According to DFT (r2SCAN), ErScWO6 (space group #149) has a volume per atom of 11.9 A^3/atom.
According to DFT-PBEsol, CaRhZnH (space group P-6m2) has a resistivity ρ at 300 K of 7.6 μΩ cm.
According to r²SCAN+rVV10, Ra2P2S6 (space group #2) has a volume per atom of 26.0 A^3/atom.
At the hybrid DFT (HSE06) level, Cs2(NO3)Cl (space group #8) shows a calculated energy band gap of 5.17 eV.
At the r²SCAN+rVV10 level, ThTiBr8 (space group #8) shows a formation energy from the elements of -1.57 eV per atom.
At the r²SCAN+rVV10 level, Y4PtTe3 (space group #221) shows a volume per atom of 27.8 A^3/atom.
According to r²SCAN+rVV10, BaSrTh2N4 (space group P63/mmc) has a wavenumber of the lowest optical phonon at the Γ point of 27 1/cm, an ω_max(Γ) with LO–TO splitting of 509 1/cm and a mean polar phonon frequency of 173 1/cm.
At the DFT (r2SCAN) level, CsSiBr3 (space group #160) shows a net magnetization of 0.00 μB per atom.
At the DD-r²SCANH with spin-orbit coupling level, NaCu2NbS4 (space group #111) shows a calculated energy band gap of 3.26 eV.
At the r²SCAN+rVV10 level, CaRu2Si2 (space group #139) shows a calculated energy band gap of 0.00 eV.
According to AMSET in r²SCAN with spin-orbit coupling, TlInSe2 (space group #194) (temperature: 600, carriers: electrons, doping: 19) has an AMSET-calculated electron mobility μ_e at 600 K of 31 cm2/V·s and a Seebeck coefficient calculated with AMSET at 600 K and an electron concentration of 10¹⁹ cm⁻³ of -385 μV/K.
According to DFT-PBE, Hf3ZnC2 (space group #164) has a formation energy from the elements of -0.71 eV per atom.
According to DFT (r2SCAN), Sc3SnB (space group #221) has a r2SCAN electron-phonon resistivity at 300 K in the lowest-resistivity direction of 55.74 μΩ cm, a ratio of the largest to the smallest principal resistivity calculated with r2SCAN of 1, a r2SCAN electron-phonon resistivity at 77 K in the Ziman approximation of 6.12 μΩ cm, a temperature coefficient of the phonon-limited resistivity at 300 K in r2SCAN of 0.42 % per K, a τ_Drude(300 K) of 38.0 fs and a r2SCAN plasma frequency of 1.52 eV.
At the r²SCAN+rVV10 level, BeHI (space group P212121) shows a pressure coefficient of the mean refractive index of 41.18 10⁻³ per GPa, a max. stress optical coefficient (SOC) of 17.56 per TPa, a highest AO figure of merit for longitudinal acoustic waves of 48.24 10⁻¹⁵ s³/kg and a highest value of the Brillouin figure n⁷p²/(ρv) of 851 10⁻⁹ m² s/kg.
At the r²SCAN+rVV10 level, CrSBr (space group #131) (remark: the magnetic order is undecided) shows a largest atomic magnetic moment of 2.80 μB, a magnetisation μ_0M of 0.55 T and an energy by which FM order is favored over the best competing order of 1 meV per magnetic atom. Experimentally, CrSBr (Pmmn) has an ordered moment of 3.09 μB (for Cr, at 1.8 K, by neutron diffraction, on a powder). Experimentally, CrSBr (orthorhombic layered van der Waals, Pmmn) has a saturation moment per atom of 0.9167 μB (single crystal, in a saturating field, magnetization).
According to r²SCAN+rVV10, from the Fermi surface, NbTe4 (space group #124) has an average plasma frequency of 2.36 eV.